Simulation summary

At the PBEsol+DMFT at 600 K with a fixed double counting level, Co2NiGa martensite (double counting: fixed, kelvin: 600) shows a percentage of magnetic-ion-derived states at the poorer edge of the DMFT gap E_g, reported as 0 if E_g is zero or set by a wide band of 0.0 % and a mean long-time local moment on cobalt in dynamical mean-field theory of 0.8 μB.
At the r2SCAN+D3 level, tetragonal SrGa2Se4 [I-4] shows a ΔH_f of -1.19 eV/atom.
According to GGA-PBE, orthorhombic Zr2Ni [Fddd] has a theoretical density of 7.22 g/cm^3, an energy above the convex hull of competing phases of 6 meV per atom, an E_coh per atom of 6.05 eV/atom and a DOS at the Fermi level of 1.12 per eV per atom. In the lab, Zr2Ni (I4/mcm) shows a density of 7.234 g/cm³ (single crystal, 293 K).
According to GGA-PBE, tetragonal LiCa2C3H [P4/mbm] has an atomic volume of 12.5 Å3/atom. Measurements on it find a volume of 12.48 Å³/atom (150 K, diffraction).
According to GGA-PBE, tetragonal V3Cr2C2H4 [I4/mmm] has a theoretical density of 5.49 g/cm^3, an energy above the convex hull of competing phases of 74 meV per atom, an E_coh per atom of 4.69 eV/atom and a DOS at the Fermi level of 0.49 per eV per atom.
At the GGA-PBE level, rhombohedral LaUSe2 [R-3m] shows a ΔH_f of -1.46 eV/atom.
According to r²SCAN, half-Heusler HfPdSn has an atomic volume of 21.1 Å3/atom. In the lab, it shows a volume of 20.83 Å³/atom (diffraction).
According to r2SCAN+rVV10, monoclinic UO2(O2)·4H2O [C2/c] has a theoretical density of 3.90 g/cm^3, an energy above the convex hull of competing phases of 18 meV per atom and an E_coh per atom of 4.30 eV/atom. In the lab, it shows a density of 3.58 g/cm³ (studtite, synthetic, measured specific gravity).
According to r²SCAN, orthorhombic NpSeS [Cmcm] (remark: the magnetic order is undecided) has a maximum local moment m_max of 3.53 μB, a magnetic polarization J of 0.61 T, an absolute DOS spin polarization at E_F of 91 % and a min(E_non-FM) − E_FM of 2 meV per magnetic atom.
According to r²SCAN, triclinic LaTi(BO3)2 [P-1] has a shear elastic modulus of 42 GPa and a modulus of elasticity of 115 GPa.
According to GGA-PBE, rhombohedral H3B7O6S3 [R3] has a theoretical minimum direct band gap of 3.56 eV.
At the r²SCAN level, orthorhombic Sr2Pt2Hg [Immm] shows a ΔH_f of -0.82 eV/atom.
At the r2SCAN+rVV10 level, tetragonal UAsTe [P4/nmm] (remark: the magnetic order is undecided) shows a magnetic moment per atom of 0.84 Bohr magnetons per atom. Measurements on UAsTe (I4/mmm) find a saturation moment per atom of 0.43 μB (magnetization).
At the r²SCAN level, orthorhombic LuPt [Pnma] shows a theoretical density of 14.85 g/cm^3, an E_coh per atom of 6.39 eV/atom and a DOS at the Fermi level of 0.519 per eV per atom.
At the r2SCAN+rVV10 level, TlPbXeF3 [P4/nmm] shows a magnetic moment per atom of 0.00 Bohr magnetons per atom.
According to PET-MAD, by classical dynamics at 300 K, W2BeB2 [Immm] (temperature: 1600) has an α_L(300 K) from MD with a universal MLIP of 9.0 ×10⁻⁶ K⁻¹.
According to r2SCAN+rVV10, monoclinic V2O5 [C2/m] has a ΔH_f of -2.45 eV/atom. Experiment gives V2O5 (orthorhombic, Pmmn) a formation enthalpy of -2.296 eV/atom (298 K).
According to r2SCAN+U, CsNiO2 [C2/c] has a magnetic moment per atom of 0.00 Bohr magnetons per atom.
At the r²SCAN level, orthorhombic K5Mo3Re8O31 [Amm2] shows a theoretical density of 7.10 g/cm^3, an energy above the convex hull of competing phases of 58 meV per atom, an E_coh per atom of 5.53 eV/atom and a DOS at the Fermi level of 0.25 per eV per atom.
At the r²SCAN level, orthorhombic ScFeSb [Pnma] shows a theoretical density of 6.44 g/cm^3, an E_coh per atom of 4.24 eV/atom and a DOS at the Fermi level of 0.34 per eV per atom.
At the HSEsol level, orthorhombic CsLuCdTe3 [Cmcm] shows a ΔH_f of -1.22 eV/atom.
At the r²SCAN level, orthorhombic CsAlTeSe [Immm] shows a theoretical density of 3.95 g/cm^3 and an E_coh per atom of 3.47 eV/atom.
According to the RPA on formation and cohesion (on PBEsol's orbitals), AuCu3-type ScIn3 [Pm-3m] has a cohesive energy in the random-phase approximation of 3.02 eV/atom.
According to HSE06, tetragonal Cu4NbS4Cl [I-4] has a theoretical VBM–CBM gap of 2.22 eV.
At the r²SCAN level, orthorhombic LaNb2O6 [Pmma] shows an atomic volume of 13.9 Å3/atom.
According to GGA-PBE, hexagonal Gd4Pt5 [P-62m] has a maximum local moment m_max of 6.95 μB, a magnetic polarization J of 0.00 T, an absolute DOS spin polarization at E_F of 0.0 % and a min(E_non-FM) − E_FM of 0.0 meV per magnetic atom.
At the r²SCAN level, hexagonal HfNiP [P63/mmc] shows a ΔH_f of -1.15 eV/atom.
According to r²SCAN, monoclinic CuMn2Ge2O6(OH)4 [P21/c] has a theoretical density of 4.78 g/cm^3 and an E_coh per atom of 4.43 eV/atom.
According to GGA-PBE, Mn2VTe3 [R3m] has a magnetic moment per atom of 0.50 Bohr magnetons per atom.
According to r2SCAN+rVV10, monoclinic K2Ti5O8N2 [C2/m] has a ΔH_f of -2.75 eV/atom.
At the r²SCAN level, trigonal Li3LaP2 [P-3m1] shows a bulk modulus B of 59 GPa.
According to r²SCAN, hexagonal KCu2Au3 [P6/mmm] has a theoretical density of 11.00 g/cm^3, an energy above the convex hull of competing phases of 45 meV per atom, an E_coh per atom of 3.30 eV/atom and a DOS at the Fermi level of 0.26 per eV per atom.